Simulation summary

SevenNet-l3i5 (machine-learned potential) run on weberite-type TaLa3O7 finished: volume = 15.3 Å^3/atom
DFT (r2SCAN) run on CuPt7 [Fm-3m], -2% uniaxial strain along [111] finished: volume = 14.8 Å^3/atom; vs measured: unstrained CuPt7 (Fm-3m): volume 14.77 Å³/atom (diffraction)
DFT-PBEsol run on ordered MgW0.5Mo0.5N2 [P-6m2] finished: volume = 9.6 Å^3/atom
PET-OMat-S (machine-learned potential) run on Bi2WO6 [Aea2] finished: volume = 14.4 Å^3/atom; vs measured: Bi2WO6 (Pca21): volume 13.53 Å³/atom (296 K, diffraction)
SCAN run on SrTaNO2 [P4mm] finished: volume = 13.6 Å^3/atom
OFR2 run on Cu2ThSb2 [P-3m1], +2.25% biaxial strain in the (0001) plane finished: volume = 23.6 Å^3/atom
r2SCAN+D4 run on C22H24S2 [P-1], at 1 GPa finished: volume = 8.5 Å^3/atom; vs measured: C22H24S2 (P-1) at ambient pressure: volume 9.79 Å³/atom (300 K, diffraction)
DFT-PBEsol run on Cu3Co5 [R-3m] finished: volume = 10.7 Å^3/atom
DFT (LDA) run on ordered AlSb0.6As0.4 [C2] finished: volume = 25.8 Å^3/atom
r2SCAN+rVV10 run on Al6NiPtTi4 [Imm2], +0.5% biaxial strain in the (001) plane finished: volume = 15.0 Å^3/atom
rVV10 run on C7H5NO5 [P-1], -0.75% biaxial strain in the (001) plane finished: volume = 9.6 Å^3/atom; vs measured: unstrained C7H5NO5 (P-1): volume 9.91 Å³/atom (120 K, diffraction)
r2SCAN+rVV10 run on ordered Ge0.5Si0.5C [R3m], at 4.5 GPa finished: volume = 11.5 Å^3/atom